Computed values

Crystal & Symmetry & Case & measured & Method & Remark & Result \\
\hline
CuCNTe & R3m, rhombohedral & - & - & evGW0@r2SCAN & - & calculated minimum direct band gap 2.660 eV \\
Mg2Pd & I4/mmm & - & - & HSE06 & - & formation enthalpy -0.61 eV/atom \\
scheelite YNbO$_{4}$ & - & - & - & r2SCAN & - & low-frequency dielectric constant 18.6 \\
Ta2O5 & Cmmm & - & - & PBEsol & without LO-TO splitting & ω$_{max}$(Γ) 849 cm-1 \\
CaYAsS & R3m, rhombohedral & - & - & HSE06 & doubtful: it includes the strain energy of another functional's geometry & formation enthalpy -1.97 eV/atom \\
Sr2Y3ScO8 & Pmn21 & - & - & HSE06 & - & average volume per atom 14.0 A^3/atom \\
MnBeZn$_{2}$O$_{4}$ & I$\bar{4}$2m, tetragonal & -1.6% strain applied along the [110] axis & - & PBEsol & - & maximum local spin moment 4.009 μB; energy difference ΔE with respect to the unstrained lattice 1.174 meV atom⁻¹; stress along the uniaxial loading direction (positive for tension) -2.213 GPa \\
Ba$_{2}$AuAl$_{2}$ & R$\bar{3}$m, rhombohedral & - & - & optB86b-vdW & doubtful: it includes the strain energy of another functional's geometry & formation enthalpy -0.39 eV/atom \\
In$_{3}$AlAs$_{2}$Bi$_{2}$ & P3m1, trigonal & - & - & r2SCAN & without LO-TO splitting & ω$_{max}$(Γ) 325 cm-1 \\
MnCo2Pd & P4mm & at 6 GPa & - & r2SCAN & - & min. optical phonon freq. at Γ (imag. as negative) 125.4 cm-1 \\
cinnabar-type HgSe & - & - & HgSe (sphalerite, F-43m): formation enthalpy = -58.6 kJ/mol & r2SCAN+D3(BJ) & - & formation enthalpy -0.26 eV/atom \\
Ba$_{3}$SrCd$_{2}$S$_{6}$ & Cm, monoclinic & - & - & optB86b-vdW & doubtful: it includes the strain energy of another functional's geometry & formation enthalpy -1.72 eV/atom \\
In2Ga2As3Sb & P3m1 & at 1.5 GPa & - & GAM & - & min. optical phonon freq. at Γ (imag. as negative) 30.66 cm-1 \\
antiperovskite Ni$_{3}$ZnC & - & ε$_{biax}$ = -0.8% in the (001) plane & - & HSE06 & - & min. optical phonon freq. at Γ (imag. as negative) 149.3 cm-1 \\
BaMg$_{2}$P$_{2}$ & P$\bar{3}$m1, trigonal & - & - & PET-OMat-S (machine-learned potential) & - & energy relative to the I4/mmm phase -26.88 meV atom⁻¹ \\
Ti2WC2 & R3m & - & - & PBEsol+DMFT & - & calculated bandgap energy 0.00 eV \\
enargite-type Cu$_{3}$PS$_{4}$ & - & ε$_{biax}$ = -1.6% in the (001) plane & unstrained Cu3PS4 (Pmn21): volume = 17.52 Å³/atom (diffraction) & r2SCAN & - & average volume per atom 16.8 A^3/atom \\
CrCo$_{2}$ & P6$_{3}$/mmc, hexagonal & - & - & r2SCAN & - & bulk elastic modulus 276 GPa \\
GeSiO4 & Cmmm & +1.6% biaxial strain in the (010) plane & - & PBEsol & - & calculated minimum direct band gap 2.669 eV \\
TlSbF$_{6}$ & R$\bar{3}$m, rhombohedral & - & - & r2SCAN & - & lattice parameter along the a axis 7.754 Å; c-axis lattice parameter 7.717 Å; mass density 5.457 g cm⁻³; mean nearest-neighbor separation 2.028 Å \\
CoCu5 & P4/mmm & - & - & r2SCAN & - & magnetic moment 0.29 μB/atom \\
KIrSe$_{2}$ & P$\bar{3}$m1, trigonal & - & - & TM & - & formation enthalpy -0.64 eV/atom \\
Na$_{2}$LiS$_{3}$ & Cm, monoclinic & - & - & AK13 & doubtful & hole effective mass (harmonic mean over directions) 2.642 m_0 \\
Au3Hg2 & I4/mmm & - & - & PBEsol & - & formation enthalpy 0.05 eV/atom \\
MgHgZn$_{2}$Te$_{4}$ & Cm, monoclinic & - & - & AM05 & - & average volume per atom 31.2 A^3/atom \\
Ba₂H₇Mn & #8 & - & - & HSE06 & - & min. optical phonon freq. at Γ (imag. as negative) 55.56 cm-1 \\
CdGe$_{2}$Br$_{6}$ & C2/m, monoclinic & - & - & rVV10 & - & formation enthalpy -0.96 eV/atom \\
Cs2PdH4 & P42/mnm & - & - & r2SCAN & - & lattice parameter along the a axis 6.202 Å; c-axis lattice parameter 8.920 Å; mass density 3.642 g cm⁻³; mean nearest-neighbor separation 2.079 Å; shortest bond length from H to its first coordination sphere 1.648 Å; d$_{max}$ from H to its first coordination shell 1.649 Å \\
SrCu$_{2}$Al$_{9}$ & P6/mmm, hexagonal & - & - & HSE06 & - & density of electronic states g(E) within roughly 0.4 eV on either side of the Fermi level 0.346 states/eV per atom \\
CaCl$_{2}$ & R$\bar{3}$m, rhombohedral & - & CaCl2 (Pnnm): volume = 28.09 Å³/atom (diffraction) & HSE06+D3(BJ) & - & average volume per atom 26.7 A^3/atom \\
Ca$_{2}$CuZn$_{6}$ & P$\bar{3}$m1, trigonal & - & - & r2SCAN+rVV10+SOC & - & average volume per atom 17.6 A^3/atom \\
W$_{2}$PtIr & Amm2, orthorhombic & cell parameters taken from W$_{2}$PtAg & - & PBEsol & - & resistivity ρ at 300 K 65.2 μΩ cm \\